Simulation summary

antimony triiodide (space group P6₃), -3.6% [112̄0] uniaxial strain by r²SCAN+D3(BJ) → average volume per atom 42.7 Å^3/atom; vs measured: unstrained SbI3 (R-3): volume = 42.20 Å³/atom (diffraction)
AgAlCo (space group I4mm), +0.8% [001] uniaxial strain by rev-vdW-DF2 → average volume per atom 13.9 Å^3/atom
C₂TaTi (space group R3̄m), +2% [0001] uniaxial strain by PBEsol → average volume per atom 10.6 Å^3/atom
wurtzite gallium nitride (space group P6₃mc), ε_biax = -1.5% in the (0001) plane by PET-OMat-S (machine-learned potential) → average volume per atom 11.5 Å^3/atom; vs measured: unstrained GaN (P63mc): volume = 11.52 Å³/atom (diffraction)
BaO₆PbRu₂ (space group I4̄2m) by MACE-MPA-0 (machine-learned potential) → average volume per atom 13.1 Å^3/atom
AlAsBi₃Ga₂In (space group Cm) by LDA → average volume per atom 29.8 Å^3/atom
Sn₃Y (space group Fm3̄m), 2 GPa by LDA → average volume per atom 25.5 Å^3/atom
Mg₂O₃Zn (space group C2/m), ε_biax = -2% in the (001) plane by rigid-ion Morse (force field) → average volume per atom 9.1 Å^3/atom
CsHgSe₃Y (space group Cmcm), ε_biax = +2% in the (001) plane by PET-OMat-S (machine-learned potential) → average volume per atom 34.0 Å^3/atom; vs measured: unstrained CsHgSe3Y (Cmcm): volume = 30.65 Å³/atom (153 K, diffraction)
AsSb₃ (space group R3̄m), ε_biax = +3% in the (0001) plane by PBE → average volume per atom 30.5 Å^3/atom
dolomite-type Cd₀.₅Mg₀.₅CO₃ (space group R3̄) by PBEsol → average volume per atom 10.3 Å^3/atom; vs measured: volume = 10.30 Å³/atom (diffraction)
D022 titanium trialuminide, 6 GPa by PET-OMAD-S (machine-learned potential) → average volume per atom 14.8 Å^3/atom
wurtzite CdO (space group P63mc) by MACE-MPA-0 (machine-learned potential) → average volume per atom 17.0 Å^3/atom; vs measured: CdO (Fm-3m): volume = 12.94 Å³/atom (diffraction)
HfO₆SiSn (space group P2) by PBE → average volume per atom 20.4 Å^3/atom
Fe3Si (space group Fm-3m), at 5 GPa by PBE → average volume per atom 10.7 Å^3/atom; vs measured: Fe3Si (Fm-3m) at ambient pressure: volume = 11.24 Å³/atom (diffraction)
hcp platinum (space group P6₃/mmc) by PBEsol → average volume per atom 15.1 Å^3/atom; vs measured: Pt (Fm-3m): volume = 15.08 Å³/atom (diffraction)
Nb₂Si₈TaZr (space group C222) by r2SCAN → average volume per atom 15.0 Å^3/atom
AgLiTe (space group Pnma) by PET-OMat-S (machine-learned potential) → average volume per atom 24.3 Å^3/atom
Co2Ni2SnSi7 (space group Fmm2) by PBE → average volume per atom 14.0 Å^3/atom
Ba2TiSnO6 (space group P4/mmm) by rigid-ion Morse (force field) → average volume per atom 13.4 Å^3/atom
Al₂GaN₄Y (space group C2/m) by PET-OMAD-S (machine-learned potential) → average volume per atom 10.1 Å^3/atom
ordered Hf₀.₇₅Ti₀.₂₅O₂ (space group Cmmm) by PBE → average volume per atom 10.6 Å^3/atom
CuGaSeTe (space group I2₁2₁2₁) by revPBE → average volume per atom 26.6 Å^3/atom
HgMgSnSe2S2 (space group C2) by PET-OMAD-S (machine-learned potential) → average volume per atom 26.6 Å^3/atom
ordered Ta₀.₅Nb₀.₅C (space group R3̄m) by PET-MAD-S 1.6 (machine-learned potential) → average volume per atom 11.2 Å^3/atom
cubic perovskite calcium hafnate, 8 GPa by PBE → average volume per atom 13.4 Å^3/atom
TaW₂ (space group Fmmm), ε_biax = +2.4% in the (001) plane by MACE-MPA-0 (machine-learned potential) → average volume per atom 17.2 Å^3/atom
Ag2InGaO4 (space group C2/m) by r2SCAN → average volume per atom 13.3 Å^3/atom
Ni₃PtRu₄ (space group P4/mmm) by PBE → average volume per atom 13.0 Å^3/atom
α-sodium cobalt oxide by WC → average volume per atom 9.4 Å^3/atom
Cu₄ScY₃ (space group Im3̄m) by PET-OMat-S (machine-learned potential) → average volume per atom 20.0 Å^3/atom
InAl2GaPAs3 (space group Pm) by PBEsol → average volume per atom 23.3 Å^3/atom